We ran r²SCAN+rVV10 on calcium metaplumbate [R-3, #148] (lattice parameters set to CaSnO3 values) and found that its calculated electronic band gap is 2.46 eV.

We ran r²SCAN on Mg3TiPd4 [P4/mmm, #123] and found that its calculated electronic band gap is 0.00 eV.

We ran HSE06 on Ga5AlSb6 [P31m, #157] and found that its calculated electronic band gap is 0.76 eV.

When Ba2GaBiO6 [Fm-3m, #225] is calculated with vdW-DF2, the calculated electronic band gap is 0.00 eV.

In the lab, unstrained NbSe2 (P63/mmc) shows a band gap of 0 eV (a metal, no gap). We ran HSE06+D3(BJ) on 1T-NbSe2 [P-3m1] (+3.6% shear strain between [11-20] and [0001]) and found that its calculated electronic band gap is 0.00 eV.

When Cd4TaNbN6 [C2, #5] is calculated with HSE06, the calculated electronic band gap is 1.93 eV.

When SnHg3ZnS5 [R3m, #160] is calculated with HSE12s+SOC, the calculated electronic band gap is 0.87 eV.

We ran HISS on ZnSF [C2] and found that its calculated electronic band gap is 4.10 eV.

We ran GGA-PBEsol on Sc2RuNi [Fm-3m, #225] and found that its calculated electronic band gap is 0.00 eV.

We ran HISS+SOC on BiSb3STe5 [Pm, #6] (uniaxial strain ∥ [001]: -1.2%) (remark: doubtful: the gap is so narrow that the bands may be crossed or inverted) and found that its calculated electronic band gap is 0.13 eV.

We ran HISS on Ga3BNAs3 [Pmm2] and found that its calculated electronic band gap is 0.55 eV.

When CsLaIn2I6 [R3, #146] is calculated with r²SCAN, the calculated electronic band gap is 2.36 eV.

When NbRh5 [Cmmm, #65] (+1.2% biaxial strain parallel to (001)) is calculated with GGA-PBEsol, the calculated electronic band gap is 0.00 eV.

When Ba2SeTe [P4/mmm, #123] is calculated with r²SCAN50, the calculated electronic band gap is 4.71 eV.

We ran HSE06 on MgHfN2 [R-3m] (on the lattice of MgTiN2) and found that its calculated electronic band gap is 1.68 eV.

We ran HISS on VSTe [R-3m, #166] and found that its calculated electronic band gap is 0.00 eV.